Computed values

Rh2Co [C2/m], -1.5% uniaxial strain along [010] by PBEsol -> lattice constant a 9.614 Å, lattice constant b 2.612 Å, lattice constant c 6.213 Å, density 11.63 g/cm³, mean distance to the nearest neighbour 2.556 Å, shortest distance from Rh to its first shell of neighbours 2.548 Å
Al₅Co₂NiPt₂ [#38], +2.4% uniaxial strain along [010] by PBEsol -> lattice constant a 2.833 Å, lattice constant b 4.252 Å, lattice constant c 21.13 Å, density 9.156 g/cm³, mean distance to the nearest neighbour 2.466 Å, shortest distance from Pt to its first shell of neighbours 2.558 Å
Co₅Cu [#65], +0.75% biaxial strain in the (100) plane by r2SCAN -> lattice constant a 3.578 Å, lattice constant b 10.13 Å, lattice constant c 3.643 Å, density 9.006 g/cm³, mean distance to the nearest neighbour 2.444 Å, shortest distance from Co to its first shell of neighbours 2.411 Å
MgO₃V [#148], no spin by r2SCAN -> lattice constant a 4.946 Å, lattice constant c 13.90 Å, density 4.170 g/cm³, mean distance to the nearest neighbour 1.876 Å
CdSSeSn [#25], at 8 GPa by r²SCAN+rVV10 -> lattice constant a 3.744 Å, lattice constant b 4.057 Å, lattice constant c 10.98 Å, density 6.812 g/cm³, mean distance to the nearest neighbour 2.651 Å, longest distance from S to its first shell of neighbours 2.761 Å
S₂SnTe₂Zr [#164] by r²SCAN+rVV10 -> lattice constant a 3.870 Å, lattice constant c 12.85 Å, density 5.273 g/cm³, mean distance to the nearest neighbour 2.755 Å
HfMn2As2 [I4/mmm], +0.5% biaxial strain in the (110) plane by r2SCAN -> lattice constant a 3.991 Å, lattice constant c 9.300 Å, density 9.825 g/cm³, mean distance to the nearest neighbour 2.433 Å, shortest distance from Hf to its first shell of neighbours 3.064 Å, longest distance from Hf to its first shell of neighbours 3.419 Å
Mg₂Pb₃Se₅ [#166], -1% biaxial strain in the (11-20) plane by HSE06 -> lattice constant a 4.123 Å, lattice constant c 51.21 Å, density 6.973 g/cm³, mean distance to the nearest neighbour 2.889 Å, shortest distance from Se to its first shell of neighbours 2.757 Å, longest distance from Se to its first shell of neighbours 3.056 Å
Ba3Mg3In2Ga [P-62m], +3% biaxial strain in the (11-20) plane by r2SCAN -> lattice constant a 8.306 Å, lattice constant c 5.240 Å, density 4.287 g/cm³, mean distance to the nearest neighbour 3.240 Å, shortest distance from Ba to its first shell of neighbours 3.420 Å, longest distance from Ba to its first shell of neighbours 4.362 Å
C₅NbZr₅ [#12], -0.75% uniaxial strain along [001] by r2SCAN -> lattice constant a 10.41 Å, lattice constant b 4.670 Å, lattice constant c 6.559 Å, density 6.678 g/cm³, mean distance to the nearest neighbour 2.270 Å, shortest distance from C to its first shell of neighbours 2.245 Å
beta-CNb₂ [#162] by r2SCAN -> lattice constant a 5.430 Å, lattice constant c 4.945 Å, density 7.803 g/cm³, mean distance to the nearest neighbour 2.188 Å, shortest distance from Nb to its first shell of neighbours 2.185 Å, longest distance from Nb to its first shell of neighbours 2.209 Å; vs experimental value: a = 5.417, c = 4.972 Å (hexagonal); CNb2 (hexagonal): density = 7.8 g/cm³ (298 K)
Ca₂Ga₄Na [#71], -0.75% biaxial strain in the (100) plane by r2SCAN -> lattice constant a 3.992 Å, lattice constant b 4.352 Å, lattice constant c 19.08 Å, density 3.827 g/cm³, mean distance to the nearest neighbour 2.779 Å, shortest distance from Ca to its first shell of neighbours 3.093 Å
Pt₃S₄Se₆Ti₂ [#156], at 8 GPa by r²SCAN+D3(BJ) -> lattice constant a 3.554 Å, lattice constant c 24.78 Å, density 7.862 g/cm³, mean distance to the nearest neighbour 2.442 Å, shortest distance from Se to its first shell of neighbours 2.452 Å, longest distance from Se to its first shell of neighbours 2.556 Å
Ga₂In₃N₇Sc₂ [#107] by r2SCAN -> lattice constant a 3.201 Å, lattice constant c 31.49 Å, density 6.916 g/cm³, mean distance to the nearest neighbour 2.188 Å
Hf₃SSeTe₄ [#156], +0.8% biaxial strain in the (0001) plane by r²SCAN+D3(BJ) -> lattice constant a 3.900 Å, lattice constant c 19.58 Å, density 7.449 g/cm³, mean distance to the nearest neighbour 2.761 Å, shortest distance from Hf to its first shell of neighbours 2.564 Å, longest distance from Hf to its first shell of neighbours 2.886 Å
C₅H₁₀N₂Te₂ [#15], at 2 GPa by r²SCAN+D3(BJ) -> lattice constant a 10.18 Å, lattice constant b 9.364 Å, lattice constant c 7.608 Å, density 3.236 g/cm³, mean distance to the nearest neighbour 1.242 Å, shortest distance from Te to its first shell of neighbours 2.223 Å
BaF₆Sn [#225], -0.8% biaxial strain in the (111) plane by HSE06 -> lattice constant a 9.109 Å, density 3.253 g/cm³, mean distance to the nearest neighbour 2.050 Å, shortest distance from Sn to its first shell of neighbours 1.974 Å, longest distance from Sn to its first shell of neighbours 1.974 Å, strain normal to the (111) plane 1.247 %
β-InSe by r²SCAN+D3(BJ) -> lattice constant a 4.021 Å, lattice constant c 16.96 Å, density 5.421 g/cm³, mean distance to the nearest neighbour 2.643 Å, shortest distance from Se to its first shell of neighbours 2.643 Å, longest distance from Se to its first shell of neighbours 2.643 Å; vs experimental value: a = 4.005, c = 16.64 Å, density = 5.55 g/cm³ (hexagonal)
IrCu3 [C2/m] by r2SCAN -> lattice constant a 8.656 Å, lattice constant b 2.619 Å, lattice constant c 4.462 Å, density 12.84 g/cm³, mean distance to the nearest neighbour 2.569 Å, β of the conventional cell 101.7 °
CMg₂NTi₄ [#164] by r2SCAN -> lattice constant a 3.076 Å, lattice constant c 14.69 Å, density 3.671 g/cm³, mean distance to the nearest neighbour 2.341 Å, shortest distance from N to its first shell of neighbours 2.086 Å, longest distance from N to its first shell of neighbours 2.086 Å
C₈H₇BrO₂ [#2] by r²SCAN+D3(BJ) -> lattice constant a 7.075 Å, lattice constant b 7.654 Å, lattice constant c 7.766 Å, density 1.906 g/cm³, mean distance to the nearest neighbour 1.186 Å, shortest distance from C to its first shell of neighbours 1.081 Å; vs experimental value: a = 7.11, b = 7.747, c = 7.835 Å (single crystal, 173 K, single-crystal X-ray diffraction, on the paper's own axes)
Mg₃S₂Te [#164], -2% uniaxial strain along [11-20] by HSE06 -> lattice constant a 3.843 Å, lattice constant c 18.96 Å, density 3.672 g/cm³, mean distance to the nearest neighbour 2.683 Å, shortest distance from Mg to its first shell of neighbours 2.629 Å, longest distance from Mg to its first shell of neighbours 2.868 Å
CdMgS₂ [#156] by HSE06 -> lattice constant a 4.098 Å, lattice constant c 6.626 Å, density 3.461 g/cm³, mean distance to the nearest neighbour 2.479 Å, shortest distance from Mg to its first shell of neighbours 2.456 Å, longest distance from Mg to its first shell of neighbours 2.475 Å
BrINa₂ [#123] by PBEsol -> lattice constant a 4.383 Å, lattice constant c 6.182 Å, density 3.535 g/cm³, mean distance to the nearest neighbour 3.091 Å